Simulation summary

rSCAN predicts that Pb3S2Br2 (C2/m) has a calculated electronic band gap of 1.70 eV.
DFT-LDA gives KLaTi2O6 (C2/m) (remark: doubtful: it includes the strain energy of another functional's geometry) a ΔE_f of -3.26 eV/atom.
PET-OMAD-S (machine-learned potential) predicts that tetragonal AuAgIn₄ (P4/mmm) has a ΔE_f of -0.13 eV/atom.
HSE predicts that orthorhombic NbNi₂ (Immm) (+3.6% (001) biaxial strain, out-of-plane dimension fixed) has a calculated electronic band gap of 0.00 eV.
HSEsol predicts that tetragonal PdNi₂Ga (P4/mmm) has a V/N of 12.4 Å³/atom.
HISS gives ScIrGa2 (Cmcm) (at 3 GPa) (remark: without LO-TO splitting) a highest-frequency Γ mode without LO–TO splitting of 248 cm⁻¹.
PET-OMat-S (machine-learned potential) predicts that hexagonal TaNi₆Si₄ (P6̄m2) has a bulk modulus B of 194 GPa.
r²SCAN predicts that monoclinic GaAl₃P₂Sb₂ (Cm) has a ΔE_f of -0.42 eV/atom.
OFR2 predicts that Na2SeS (P63mc) has a m_e* of 0.40 mₑ.
PET-MAD-S 1.6 (machine-learned potential) predicts that trigonal Ga₃PAsSb (P3m1) has a V/N of 23.9 Å³/atom.
PET-MAD-S 1.6 (machine-learned potential) gives tetragonal Zn₂Ag₂Al (I4/mmm) (remark: without LO-TO splitting) a highest-frequency Γ mode without LO–TO splitting of 237 cm⁻¹.
r2SCAN+rVV10 gives orthorhombic Mg₂NiO₃ (Immm) (under uniaxial strain of -0.5% in the [100] direction) a magnetization M of 0.00 Bohr magnetons per atom.
r²SCAN gives Pt3Cd (Cmmm) a V/N of 16.0 Å³/atom.
HSE predicts that Ba2LaRuO6 (R-3) (+0.75% biaxial strain in the (0001) plane) (remark: not the ground state) has a magnetization M of 0.30 Bohr magnetons per atom.
GGA-PBEsol gives Sn3PO4F3 (R3) a lowest zone-center optical phonon frequency (negative if imaginary) of 63.84 cm⁻¹, a mean clamped-ion dielectric constant of 3.676, a zero-frequency electronic refractive index (directional average) of 1.917 and a linear birefringence (e-ray index minus o-ray index) of 0.000. In experiments on Sn3PO4F3 (R3), the size of the birefringence is 0.027 (at 546 nm, polarizing microscope with Berek compensator).
MGGAC gives trigonal LiInS₂ (P3m1) a m_h* (harmonic average over directions) of 0.722 mₑ.
DD-RSH-CAM predicts that monoclinic LiSO₃F (C2/m) (biaxial ε_∥ = -0.75%, (001) plane) has a calculated electronic band gap of 12.07 eV.
GGA-PBEsol gives tetragonal CuPN₂ (I4̄2d) (under uniaxial strain of +1.6% in the [001] direction) an elastic strain energy of 1.628 meV per atom and a uniaxial tensile stress (negative in compression) of 3.587 GPa.
GLLB-SC predicts that rhombohedral Na₂SnGeCl₆ (R3) has a calculated minimum direct energy gap of 5.880 eV.
r²SCAN gives quartz (SiO₂) (P3₂21) (external pressure of 3 GPa) (remark: without LO-TO splitting) a highest-frequency Γ mode without LO–TO splitting of 1159 cm⁻¹. In experiments on SiO2 (P3221) at ambient pressure, the highest zone-centre phonon is 1157 cm⁻¹ (1.5 K, infrared reflectivity fit).
GGA-PBEsol predicts that tetragonal KLiCdTe₂ (I4̄m2) has a m_h* (harmonic average over directions) of 0.353 mₑ, a modulus of rigidity (Hill average) of 8.25 GPa, a Young's modulus (Voigt–Reuss–Hill average) of 21.92 GPa, a stiffness matrix element C11 of 47.98 GPa and a stiffness matrix element C12 of 6.81 GPa.
r²SCAN predicts that monoclinic Cs₄AuCuAs₂ (C2/m) (under uniaxial strain of -0.75% in the [100] direction) has an elastic strain energy of 0.108 meV per atom and a uniaxial tensile stress (negative in compression) of -0.130 GPa.
r2SCAN+D3(BJ) predicts that β-GaS (P6₃/mmc) has a lowest zone-center optical phonon frequency (negative if imaginary) of 22.05 cm⁻¹.
GGA-PBEsol predicts that tetragonal BeZnCd₂Se₄ (P4̄2m) has a bulk modulus B of 61 GPa.
HSE predicts that Mn2FeAl (P4/mmm) (remark: doubtful: it relaxed to a cell whose proportions differ from the given one's by over 8%; without LO-TO splitting) has a highest-frequency Γ mode without LO–TO splitting of 299 cm⁻¹.
r²SCAN gives trigonal MgCO₃ (P321) (under uniaxial strain of -2% in the [0001] direction) (remark: without LO-TO splitting) a highest-frequency Γ mode without LO–TO splitting of 1474 cm⁻¹. As measured, unstrained MgCO3 (R-3c) has a highest zone-centre phonon of 1446 cm⁻¹ (single crystal, Raman).
DFT-LDA gives tetragonal RbMgSb (P4/nmm) (external pressure of 1 GPa) a V/N of 30.7 Å³/atom.
CAM-B3LYP gives trigonal CdZn₂O₃ (P31m) (keeping the MgZn₂O₃ lattice) a calculated electronic band gap of 4.96 eV.
mTASK gives tetragonal Cd₄S₂SeTe (P4̄m2) (remark: doubtful) a m_h* (harmonic average over directions) of 0.414 mₑ.
sX-LDA gives CsNbO3 (P4mm) a calculated minimum direct energy gap of 3.718 eV.
DFT-LDA predicts that tetragonal ZrTa₃Si₄Te₄ (I4mm) has an electronic DOS in a window of about ±0.4 eV centered on the Fermi energy of 0.397 states/eV per atom.
HSE gives orthorhombic Li₂Pb (Cmcm) a lowest zone-center optical phonon frequency (negative if imaginary) of 29.18 cm⁻¹.